Simulation summary

Task: estimate the r²SCAN result for Pt6SnTe [I4mm].
Answer: atomic volume 18 A^3/atom

Task: estimate the r²SCAN result for monoclinic Y2GaIrW2O12 [Pc].
Answer: atomic volume 12 A^3/atom

Q: What does r²SCAN give for orthorhombic Sm12ScPd11AgSn11 [Amm2]?
A: The atomic volume is 23 A^3/atom.

Task: estimate the r²SCAN result for Li3Zn4NbS8 [P-4].
Answer: atomic volume 20 A^3/atom

Task: estimate the r²SCAN result for orthorhombic Ti2Ta2Nb3B4C4 [Immm].
Answer: atomic volume 11 A^3/atom

Q: What does r²SCAN+rVV10 give for triclinic K2SbAsF10 [P1]?
A: The atomic volume is 16 A^3/atom.

Task: estimate the r²SCAN+rVV10 result for rhombohedral Na3Ta3W8N16 [R-3m].
Answer: atomic volume 11 A^3/atom

Q: What does HSE06+D3 give for α-bismuth triborate?
A: The atomic volume is 11 A^3/atom.
In the lab, it shows a volume of 11.13 Å³/atom (diffraction).

Task: estimate the r²SCAN result for MgTiN2 [R-3m].
Answer: atomic volume 10 A^3/atom

Task: estimate the r²SCAN+rVV10 result for SrIn2S4 [I422].
Answer: atomic volume 26 A^3/atom
Experimentally, SrIn2S4 (Fddd) has a volume of 25.66 Å³/atom (diffraction).

Task: estimate the r²SCAN result for pyrite-type SnN2.
Answer: atomic volume 11 A^3/atom

Q: What does r²SCAN give for Mg9Hg8Br18 [P-3m1]?
A: The atomic volume is 32 A^3/atom.

Q: What does r²SCAN+D4 give for triclinic Ni3CrMo2O12 [P-1]?
A: The atomic volume is 12 A^3/atom.

Task: estimate the r²SCAN result for Pb3BiIr4O14 [Pmma].
Answer: atomic volume 12 A^3/atom

Q: What does r²SCAN give for monoclinic Li60AuNb11O60 [P2/m]?
A: The atomic volume is 10 A^3/atom.

Task: estimate the r²SCAN+rVV10 result for Os2SiS3 [P-1].
Answer: atomic volume 16 A^3/atom

Task: estimate the r²SCAN result for monoclinic Rb2CdO2 [C2/c].
Answer: atomic volume 21 A^3/atom

Task: estimate the r²SCAN result for Na2SrV4O12 [P4/nbm].
Answer: atomic volume 15 A^3/atom
As measured, Na2SrV4O12 (P4/nbm) has a volume of 14.77 Å³/atom (diffraction).

Q: What does r²SCAN give for monoclinic Pb3CdRu4O14 [C2]?
A: The atomic volume is 13 A^3/atom.

Q: What does revTPSS give for Mg4Rh7As6 [Im-3m]?
A: The atomic volume is 15 A^3/atom.
In experiments on it, the volume is 15.43 Å³/atom (diffraction).

Task: estimate the r²SCAN result for trigonal Ru3GaGe2 [P-3m1].
Answer: atomic volume 14 A^3/atom

Task: estimate the r²SCAN+rVV10 result for K2H(CN) [R3m].
Answer: atomic volume 22 A^3/atom

Q: What does r²SCAN+rVV10 give for rhombohedral Ca5Cu2Ga2As4S2 [R-3m]?
A: The atomic volume is 22 A^3/atom.

Task: estimate the r²SCAN result for orthorhombic ZrAgCd [Pnma].
Answer: atomic volume 20 A^3/atom